Na3VO4 [No. 217] by HSE06 → calculated band-gap energy 5.19 eV
PdSeS [No. 14] by HSE06 → calculated band-gap energy 0.82 eV; vs experiment: PdSeS (PdS2 type): band gap 0.65 eV
LiMgAs [No. 129] by r2SCAN+rVV10 → calculated band-gap energy 1.78 eV
CaSnO3 [R-3] by HSE06 → calculated band-gap energy 4.80 eV; vs experiment: band gap 4.4 eV (powder, optical absorption)
Y2TeSeS [No. 160] by HSE06 → calculated band-gap energy 1.39 eV
GeB2O3F2 [No. 157] by r2SCAN → calculated band-gap energy 5.65 eV
Ni(OH)F [Pmn21] by r2SCAN+U → calculated band-gap energy 4.05 eV
Ag6V2O7 [No. 148] by HSE06 → calculated band-gap energy 1.49 eV
Na2PtO2F2 [Pbam] by HSE06 → calculated band-gap energy 3.04 eV
MgIn2Se4 [No. 12] by r2SCAN+rVV10 → calculated band-gap energy 1.64 eV
Li2CaI4 [Pmn21] by HSE06 → calculated band-gap energy 4.32 eV
CsPO3 [Pca21] by HSE06 → calculated band-gap energy 6.81 eV
CsRbBr2 [No. 225], start: r²SCAN by GW (G0W0 from r2SCAN) → calculated band-gap energy 7.21 eV
Mg5SeS4 [No. 160] by r2SCANh → calculated band-gap energy 3.45 eV
SrLuScO4 [Cmc21] by HSE06 → calculated band-gap energy 4.56 eV
Tl3VO4 [P41] by HSE06 → calculated band-gap energy 3.39 eV
LiSiON [No. 45] by HSE06 → calculated band-gap energy 7.07 eV
SrNiAs [No. 187] by r2SCAN → calculated band-gap energy 0.00 eV
BaCrS2 [No. 129] by r2SCAN → calculated band-gap energy 0.00 eV
CaRhAs [No. 62] by HSE06 → calculated band-gap energy 0.00 eV
K4MnO3I2 [C2/m] by r2SCAN+rVV10 → calculated band-gap energy 2.93 eV
PbBr2 [No. 166] by HSE06 → calculated band-gap energy 3.40 eV; vs experiment: PbBr2 (Pnma): band gap 4.1 eV (8 K, two-photon excitation spectroscopy)
Cs3Ba2SbBr4 [No. 166] by r2SCAN+rVV10 → calculated band-gap energy 1.31 eV
Cs2LiBi [No. 63] by HSE06 → calculated band-gap energy 1.10 eV